rhombohedral Cr₄V₃ (space group R3̄), at a pressure of 7.5 GPa
functional: BEEF-vdW
calculated band gap: 0.00 eV

orthorhombic NiTa₃Ge₂Si₂ (space group Pmm2)
functional: rev-vdW-DF2
calculated band gap: 0.00 eV

trigonal Pb₂Zr₃HfAs₂ (space group P3m1), constrained to the HfZr₃Sb₂As₂ lattice
functional: optB86b-vdW
calculated band gap: 0.00 eV

rhombohedral HgCsN₃O₆ (space group R3), (0001)-plane biaxial strain: -3%
functional: HSEsol
calculated band gap: 2.54 eV

tetragonal SnCs₂Cl₂At₂ (space group I4/mmm), at a pressure of 2 GPa
functional: HSE06
calculated band gap: 1.80 eV

cubic PtRhV₄ (space group F4̄3m), (001)-plane biaxial strain: +2.4%
functional: PBEsol
calculated band gap: 0.00 eV

monoclinic Bi₂S₃ (space group P2₁/m)
functional: r²SCAN+D4
calculated band gap: 1.43 eV
experiment: Bi2S3 (Pnma): band gap 1.29 eV (powder, diffuse reflectance)

cubic In₇Hg (space group Fm3̄m)
functional: HSE06
calculated band gap: 0.00 eV

Ga6Al2Se5S3 (space group P3m1), at 4 GPa
functional: HSE06+D3
calculated band gap: 1.49 eV

rhombohedral TlScF₆ (space group R3̄)
functional: ωB97X
calculated band gap: 11.38 eV

trigonal SiBi₄Te₇ (space group P3̄m1), at a pressure of 2 GPa
functional: HSE06
calculated band gap: 0.71 eV

orthorhombic AlIn₃NP₃ (space group Amm2), constrained to the Ga₃AlNP₃ lattice
functional: HSE06
calculated band gap: 0.42 eV

gurimite (V₂Ba₃O₈), [11̄00] axis strained uniaxially by -1%
functional: PBEsol
calculated band gap: 3.72 eV
experiment: unstrained V2Ba3O8 (R-3m): band gap 3.8 eV (powder, diffuse reflectance)

monoclinic C₂H₆Cd (space group P2₁/c), at a pressure of 1 GPa
functional: M08-SO
calculated band gap: 6.81 eV

GeSi4C5 (space group P3m1)
functional: GW (G₀W₀@r²SCAN)
calculated band gap: 2.64 eV

monoclinic HgZnMg₂SSe₃ (space group Pm)
functional: HSE06
calculated band gap: 1.85 eV

orthorhombic HgLi₂GeS₂Se₂ (space group Fmm2)
functional: GW (G₀W₀@r²SCAN)
calculated band gap: 2.47 eV

tetragonal MgGeAs₂ (space group I4̄2d), (100)-plane biaxial strain: +2.4%
functional: PBE0-1/3
calculated band gap: 2.46 eV

Ga7N5P2 (space group I-4m2), -2% uniaxial strain along [001]
functional: r2SCAN
remark: doubtful: the gap is so narrow that the bands may be crossed or inverted
calculated band gap: 0.02 eV

K2HfHF5 (space group Amm2), at 16 GPa
functional: HSE06
calculated band gap: 7.11 eV

triclinic C₁₀H₆N₂O₄ (space group P1̄), at a pressure of 1.5 GPa
functional: r²SCAN+D4
calculated band gap: 2.09 eV

tetragonal Al₅CoFe₄ (space group P4/mmm)
functional: LDA
calculated band gap: 0.00 eV

monoclinic AuNi₃Nb₈ (space group C2/m)
functional: HISS+SOC
calculated band gap: 0.00 eV

rhombohedral PtSn₃S₇Te (space group R3m), [0001] axis strained uniaxially by +3%
functional: HSE06
calculated band gap: 1.23 eV

trigonal InAu₂PdCo (space group P3m1), ε = +2% along [0001], all other strain components zero
functional: HISS
calculated band gap: 0.00 eV

monoclinic Cd₂Ge₃ (space group C2/m)
functional: LDA
calculated band gap: 0.00 eV

tetragonal PbSiP₂ (space group I4̄2d), constrained to the CdSiP₂ lattice
functional: HSE06
calculated band gap: 0.00 eV

orthorhombic PbO₂ (space group Pnma), [010] axis strained uniaxially by +2%
functional: HSE06
remark: doubtful
calculated band gap: 0.36 eV
experiment: unstrained PbO2 (β, P42/mnm): optical gap 1.7 eV

SrO (space group Pm-3m), at 5 GPa
functional: r²SCANh
calculated band gap: 4.09 eV
experiment: SrO (Fm-3m) at ambient pressure: band gap 5.7 eV

BaSrAgCuO4 (space group Pmmm), +1.2% shear strain between [100] and [001]
functional: LDA
calculated band gap: 0.00 eV

cubic Cd₃Pu (space group Pm3̄m)
functional: HSE06
remark: not the ground state
calculated band gap: 0.00 eV

tetragonal InV₂Hf (space group P4/mmm), constrained to the HfZr₂In lattice
functional: r2SCAN
calculated band gap: 0.00 eV